First-principles data

GeSi2N4 (Pm) / DFT-r2SCAN / mean electronic dielectric constant ε∞: 4.289
tetragonal LaSc2S4I (P4/mmm) / DFT-PBEsol (remark: doubtful) / mean electronic dielectric constant ε∞: 6.345 / directionally averaged long-wavelength refractive index: 2.519
NaCl-type thallium bromide / DFT-PBEsol / mean electronic dielectric constant ε∞: 5.427 / directionally averaged long-wavelength refractive index: 2.330 / ne − no: 0.000 [experiment: TlBr (Pm-3m): electronic permittivity 5.4 (table mostly at 300 K), refractive index 2.35 (at 750 nm)]
ZrSiC2 (P3m1), +1% uniaxial strain along [1-100] / DFT-PBE (remark: doubtful) / mean electronic dielectric constant ε∞: 16.06 / directionally averaged long-wavelength refractive index: 4.008
tetragonal Au2WS4 (P-42m) / PBE+D3(BJ) (remark: doubtful) / mean electronic dielectric constant ε∞: 7.226 / directionally averaged long-wavelength refractive index: 2.688
Ga2AlPAs2 (I-4m2), -3.6% biaxial strain in the (100) plane / DFT-PBEsol (remark: doubtful) / mean electronic dielectric constant ε∞: 11.06 / directionally averaged long-wavelength refractive index: 3.325
InAl5As6 (P3m1), +3.6% shear strain between [1-100] and [11-20] / DFT-PBEsol (remark: doubtful) / mean electronic dielectric constant ε∞: 10.39 / directionally averaged long-wavelength refractive index: 3.223
hexagonal AlBN2 (P-6m2), at 2 GPa / DFT (LDA) / mean electronic dielectric constant ε∞: 4.935